Simulation summary

C2O6SrZn (space group R-3) by GW (G₀W₀@PBEsol) => calculated width of the largest electronic gap close to E_F 6.791 eV, calculated E_gap (HOMO-LUMO) 6.791 eV
Cs2SrMgBi2 (space group P-4m2) by HISS => calculated width of the largest electronic gap close to E_F 1.248 eV, calculated E_gap (HOMO-LUMO) 1.248 eV
ilmenite-type O3SnZn (space group R-3), W substitutional on Zn, 1-in-8 replacement by LDA => calculated width of the largest electronic gap close to E_F 1.109 eV, calculated E_gap (HOMO-LUMO) 0.000 eV; vs expt.: undoped O3SnZn (R-3): band gap 3.7 eV (powder, optical absorption)
ordered AlAs0.4Sb0.6 (space group Cm), P substitutional on Sb (site 2 of 2), 1-in-9 replacement by HSE06 => calculated width of the largest electronic gap close to E_F 1.541 eV, calculated E_gap (HOMO-LUMO) 1.541 eV
PtSe6Sn2 (space group C2/m), P substitutional on Se (next to 1 Pt and 2 Sn), 1-in-18 replacement by HSE06 => calculated width of the largest electronic gap close to E_F 0.476 eV, calculated E_gap (HOMO-LUMO) 0.000 eV
Cs2ZnSi (space group Cmcm) by HSE06 => calculated width of the largest electronic gap close to E_F 1.016 eV, calculated E_gap (HOMO-LUMO) 1.016 eV
chalcopyrite CuGaS2 (space group I-42d), In substituting for Ga, 1 in 8 by HSE06 => calculated width of the largest electronic gap close to E_F 2.043 eV, calculated E_gap (HOMO-LUMO) 2.043 eV; vs expt.: undoped CuGaS2 (chalcopyrite, I-42d): band gap 2.4 eV (300 K)
PtS9SeSn4 (space group Cm), Br substitutional on S (site 9 of 9), 5.56% Br doping by LDA => calculated width of the largest electronic gap close to E_F 0.561 eV, calculated E_gap (HOMO-LUMO) 0.000 eV